Simulation summary

At the r2SCAN+D3(BJ) level, HfPtS4 [C2/m] shows an average volume per atom of 20.9 Å3/atom.
At the PET-OMat-S+D3(BJ) (machine-learned potential) level, ordered Ga0.25In0.75As [Pmm2] shows an average volume per atom of 27.1 Å3/atom.
At the rev-vdW-DF2 level, zincblende GaSb [F-43m] shows an average volume per atom of 30.2 Å3/atom.
At the PET-MAD-S 1.6 (machine-learned potential) level, ordered Hg0.5Zn0.5S [P3m1] shows an average volume per atom of 22.7 Å3/atom.
According to DFT-LDA, MgAg2Cd [Fm-3m] has an average volume per atom of 17.2 Å3/atom. Experiment gives it a volume of 18.29 Å³/atom (diffraction).
At the PET-OMAD-S (machine-learned potential) level, Ge2N2O [Cmc21] shows an average volume per atom of 13.8 Å3/atom. As measured, it has a volume of 13.68 Å³/atom (diffraction).
At the r2SCAN+rVV10 level, GeSb2Te4 [R3m] shows an average volume per atom of 31.2 Å3/atom.
According to SevenNet-l3i5+D3(BJ) (machine-learned potential), Al2O3 [R-3] has an average volume per atom of 9.0 Å3/atom. When Al2O3 (R-3c) is measured, the volume is 8.47 Å³/atom (diffraction).
According to r2SCAN meta-GGA, YScTaNbO8 [P2] has an average volume per atom of 12.1 Å3/atom.
At the PET-OMAD-S (machine-learned potential) level, Ta2NbN3 [P-62m] shows an average volume per atom of 10.6 Å3/atom.
At the r2SCAN meta-GGA level, ordered Sn0.75Ge0.25 [Cc] shows an average volume per atom of 29.1 Å3/atom.
According to DFT (PBEsol), ScSi2NbTe8 [Cm] has an average volume per atom of 27.1 Å3/atom.
At the DFT (PBE) level, Cu3NbSeS3 [R3m] shows an average volume per atom of 21.8 Å3/atom.
According to DFT (PBEsol), CoAs2 [P2_1/c] has an average volume per atom of 15.0 Å3/atom. As measured, CoAs2 (P21/c) has a volume of 15.42 Å³/atom (diffraction).
At the PET-OMat-S (machine-learned potential) level, HfZrC [Pmn2_1] shows an average volume per atom of 16.8 Å3/atom.
At the DFT (PBEsol) level, ordered Al0.5Ga0.5N [P4/mmm] shows an average volume per atom of 8.9 Å3/atom.